With HSE06@PBE, we obtain for rutile stannic oxide (+0.5% isotropic strain within the (001) plane) a calculated bandgap of 2.3 eV. When unstrained SnO2 (P42/mnm) is measured, the band gap is 3.6 eV (300 K, optical).
Calculations on a sheet of HfTe2 (+1% biaxial strain in its plane) with DFT-PBEsol yield a calculated bandgap of 0.0 eV.
With hybrid DFT (HSE06), we obtain for an isolated sheet of antimonyl bromide (SbOBr) a calculated bandgap of 2.6 eV.
With DFT (r2SCAN), we obtain for lithium fluoride (LiF) (Pm-3m, #221) a calculated bandgap of 9.3 eV. When LiF (rock salt, Fm-3m) is measured, the band gap is 13.7 eV (mostly low-temperature values).
Calculations on TiMoTe4 (P-6m2, #187) with r²SCAN+SOC yield a calculated bandgap of 0.0 eV.
Calculations on Zn2HfGeO6 (R3, #146) with DFT-PBE yield a calculated bandgap of 2.8 eV.
Calculations on SnSi3CGe3 (Pm, #6) (+2% isotropic strain within the (001) plane) with SCAN yield a calculated bandgap of 0.0 eV.
Calculations on In2Al3BN6 (P3m1) with hybrid DFT (HSE06) yield a calculated bandgap of 1.1 eV.
With HSE06@PBE, we obtain for Ca2MgH4Sb2O10 (P-1, #2) a calculated bandgap of 4.5 eV.
With PBE0@PBE, we obtain for GaAl2N3 (P3m1, #156) (-0.5% isotropic strain within the (0001) plane) a calculated bandgap of 5.0 eV. As measured, GaAl2N3 (alloy, P63mc) has a band gap of 4.87 eV (film, optical transmittance and reflectance).
Calculations on CuAlF4 (Cmmm) (at 0.5 GPa) with GLLB-SC yield a calculated bandgap of 3.6 eV.
With HSE06@PBE, we obtain for magnesium metagermanate ilmenite (uniaxial strain ∥ [11-20]: +1.5%) a calculated bandgap of 5.9 eV. When unstrained MgGeO3 (Pbca) is measured, the optical gap is 5.68 eV (polycrystal, 295 K, diffuse reflectance).